First-principles data

Compound  Symmetry  System  Theory  Remark  Result  experiment
tetragonal triuranium silicide  -  +0.8% biaxial strain parallel to (100)  PBEsol  -  mean atomic volume 18.6 Å³/atom  unstrained U3Si (I4/mcm): volume 19.77 Å³/atom (diffraction)
tetragonal Y4AuCd  P4/mmm, #123  -  SCAN+rVV10  -  enthalpy of formation -0.50 eV per atom  -
monoclinic PbGe2Si3N8  Pm, #6  -  MACE-MPA-0 (machine-learned potential)  -  bulk modulus K 135 GPa  -
monoclinic TaAlSi  P21/m, #11  +0.75% biaxial strain parallel to (010)  PBEsol  -  mean atomic volume 15.4 Å³/atom  -
TlMnF3  Pm-3m  -1% uniaxial strain along [001]  mBJ  doubtful  direction-averaged hole mass m_h (harmonic mean) 4.839 m_0  -
monoclinic Cs2GeBr3Cl2I  Cm, #8  -  PET-OMat-S (machine-learned potential)  -  enthalpy of formation -1.32 eV per atom  -
trigonal Sc2Ti3N4  P-3m1, #164  -  optPBE-vdW  -  computed energy gap 0.00 eV  -
RbICl6  R-3m  -  r²SCAN  -  enthalpy of formation -0.78 eV per atom  -
hexagonal Ti4GeC2P  P-6m2, #187  -0.5% uniaxial strain parallel to [11-20]  PBEsol  -  mean atomic volume 12.6 Å³/atom  -
monoclinic CsInAs  C2/m, #12  -  PBEsol  doubtful  direction-averaged hole mass m_h (harmonic mean) 1.308 m_0  -
LiZrCoSi  F-43m  on the lattice of LiZrIrSi  MACE-MPA-0+D3(BJ) (machine-learned potential)  -  longitudinal sound velocity v_l (polycrystalline) 5.783 km/s; transverse sound velocity v_t of the polycrystalline aggregate 3.647 km/s; Debye temperature derived from elastic moduli 490.7 K  -
rhombohedral CdGa2AsPO7  R3, #146  -  TM  -  computed energy gap 2.58 eV  -